Calculated properties

Compound; Space group; System; experiment; Functional; Remark; Result
yttrium indium gallium oxide (YInGa2O6); Cm; [100] axis strained uniaxially by -1.2%; -; PET-OMAD-S (machine-learned potential); -; "total energy per atom referenced to zero strain 0.639 meV per atom; uniaxial stress (tension positive) -1.327 GPa"
TaLaN2F2; Cmc2_1; +3.38% shear, axes [001] and [010]; -; HSE06@PBE; -; calculated min. direct gap 4.273 eV
indium gallium nitride (In5GaN6); P3m1; -; -; PBE; -; volume per atom 15.4 A^3/atom
Pd2Si; Pnma; -; -; PBEsol; -; DOS within ~0.4 eV of E_F 0.196 states/eV per atom
ordered CoGe1.75Si0.25; C2; -; -; PBE; -; "distance from silicon to the closest atom in its first coordination shell 2.418 Å; maximum distance from Si to its first-shell neighbors 2.420 Å"
trimolybdenum phosphide (Mo3P); I-42m; -; a = 9.793, c = 4.825 Å (173 K, diffraction), density 9.14 g/cm³ (tetragonal); PBEsol; -; "unit-cell parameter a 9.737 Å; lattice parameter c 4.800 Å; density ρ 9.306 g cm⁻³; mean nearest-neighbour distance 2.452 Å"
titanium(IV) telluride (TiTe2); -; free-standing 2D crystal; -; HSE06; doubtful: this k-mesh is coarse for a metal; WF 4.83 eV
zinc blende Si0.5Ge0.5; -; [111] axis strained uniaxially by -2%; -; Tersoff (force field); -; volume per atom 21.0 A^3/atom
B8N7P; Cm; -1.6% uniaxial strain along [100]; -; PBE; -; "maximum distance from B to its first-shell neighbors 1.815 Å; ⟨ε_⊥⟩ 0.175 %"
rock salt carborundum; -; (001) plane strained biaxially by +3%; unstrained SiC (phase not stated): density 3.21 g/cm³ (platelets); PBEsol; -; "density ρ 3.903 g cm⁻³; mean nearest-neighbour distance 1.973 Å; distance from silicon to the closest atom in its first coordination shell 1.973 Å; maximum distance from Si to its first-shell neighbors 2.079 Å; ε_⊥ (normal to the (001) plane) -2.234 %"
ordered Mg0.5Zn0.5SnO3; R3; pressure: 2 GPa; -; r2SCAN; -; calculated bandgap energy 2.68 eV
AlIn2NAs2; P3m1; -; -; PET-MAD-S 1.6 (machine-learned potential); without LO-TO splitting; highest phonon wavenumber at q = 0 (without LO–TO splitting) 691 1/cm
ordered Hf0.5Ti0.5S2; P-3m1; (0001) plane strained biaxially by -2%; -; PET-OMat-S+D3(BJ) (machine-learned potential); -; volume per atom 19.3 A^3/atom
GeY2Sb2Te7; P3m1; -; -; rev-vdW-DF2; -; "density ρ 5.997 g cm⁻³; mean nearest-neighbour distance 3.009 Å; unit-cell parameter a 4.298 Å; lattice parameter c 24.01 Å; ⟨d_NN⟩ (Y site, 6-fold coordination) 3.073 Å"
LuBaLiTeO6; F-43m; -; -; PBE; doubtful; formation energy from the elements -2.07 eV atom⁻¹
AlGaNP; Cm; -; -; r2SCAN; -; "unit-cell parameter a 13.00 Å; lattice constant b 3.500 Å; lattice parameter c 8.268 Å; density ρ 3.899 g cm⁻³; mean nearest-neighbour distance 2.054 Å; conventional-cell β 105.8 degrees"
wurtzite aluminium antimonide; P6_3mc; -; AlSb (zincblende, F-43m): formation enthalpy -50.2 kJ/mol (300 K); PW91; -; formation energy from the elements -0.21 eV atom⁻¹
PNbS4; I-4; +2% biaxial strain in the (001) plane, other dimensions held; -; SevenNet-l3i5 (machine-learned potential); -; lowest q = 0 optical phonon frequency ν_opt (minus sign if imaginary) 68.38 1/cm
cubic NbSrO3; -; -; NbSrO3 (Pnma): volume 13.07 Å³/atom (diffraction); revTPSS; -; volume per atom 13.3 A^3/atom
SnSb2Te4; -; free-standing 2D crystal; -; PBEsol; -; electron affinity χ 4.30 eV
L10 PtCo; P4/mmm; ferromagnetic (110) planes stacked antiferromagnetically; PtCo (P4/mmm): ordered moment 1.7 μB (for Co, on a powder); PBEsol; -; "DOS within ~0.4 eV of E_F 2.088 states/eV per atom; largest on-site spin moment 1.437 μB"
zinc blende cadmium(II) sulfide; F-43m; -; CdS (P63mc): bulk modulus 62 GPa; LDA; -; bulk modulus 68 GPa
K2TaNbO6; P4/mmm; -; -; PBE; -; formation energy from the elements -2.58 eV atom⁻¹
lithium bismuth chloride (LiBiCl4); -; free-standing 2D crystal; -; RPBE+D3; -; electron affinity χ 4.31 eV